compound	symmetry	system	theory	remark	result	expt.
MgYPdRh	F-43m	-	M06-SX	-	theoretical band gap 0.00 eV	-
orthorhombic Ga2Ta2ScHf	Imma	-	DFT (PBEsol)	-	energy of formation -0.37 eV per atom	-
orthorhombic CuAu2Pt	Cmmm	-	HISS	-	theoretical band gap 0.00 eV	-
TiAu	P4/mmm	-	PBEsol+SOC	-	volume 16.1 Å³ per atom	TiAu (Pm-3m): volume = 17.23 Å³/atom (diffraction)
tetragonal ZnPt4	I4/m	-	HISS	-	volume 14.8 Å³ per atom	-
tetragonal CoFe2	I4/mmm	-	PBEsol+DMFT	-	largest lasting moment of a d shell in the paramagnet 2.135 μB; largest instantaneous moment of a d shell 2.532 μB	-
monoclinic Mg4S2SeTe	Cm	-	DFT (PBEsol)	-	density 2.955 g/cm³; mean distance to the nearest neighbour 2.512 Å; lattice constant a 15.30 Å; lattice constant b 4.215 Å; lattice constant c 7.258 Å; β of the conventional cell 117.9 °	-
calcium oxide (CaO)	-	-	r2SCAN meta-GGA	without LO-TO splitting	top optical phonon 284 cm⁻¹	highest zone-centre phonon = 295 cm⁻¹ (infrared dielectric response)
orthorhombic Pd4V5Ta	Cmmm	-	DFT (PBEsol)	doubtful: it relaxed to a cell whose proportions differ from the given one's by over 8%	volume 14.1 Å³ per atom	-
monoclinic Sn3SiGe4	Cm	-1.5% uniaxial strain parallel to [001]	DFT (PBEsol)	-	volume 26.6 Å³ per atom	-
orthorhombic In2ZnAg	Amm2	-	PET-OMat-S (machine-learned potential)	-	shear modulus (Hill average) 13.21 GPa; Young's modulus (Hill average) 36.02 GPa; Poisson's ratio (Hill average) 0.363; longitudinal speed of sound in a polycrystal 2.837 km/s; transverse speed of sound in a polycrystal 1.315 km/s; elastic Debye temperature 157.6 K	-
In2S3	C2/m	-	r2SCAN meta-GGA	-	static permittivity 25.8	In2S3 (I41/amd): static permittivity = 13.5
tetragonal CoLaP	I41md	(001) in-plane biaxial strain of +1.6%	PET-OMat-S (machine-learned potential)	-	energy relative to the unstrained cell 4.555 meV/atom; mean in-plane stress, positive in tension 2.334 GPa	-
orthorhombic Sn4Se3Te	Cmmm	keeping the Pb4Se3Te lattice	WC	-	theoretical band gap 0.00 eV	-
tetragonal Ag8Ge	I4/mmm	-	vdW-DF-cx	-	density of states within about 0.4 eV of the Fermi level 0.269 states/eV per atom	-
rhombohedral Hg5Se2Te3	R3m	+1.5% uniaxial strain parallel to [1-100]	GAM	without LO-TO splitting	top optical phonon 141 cm⁻¹	-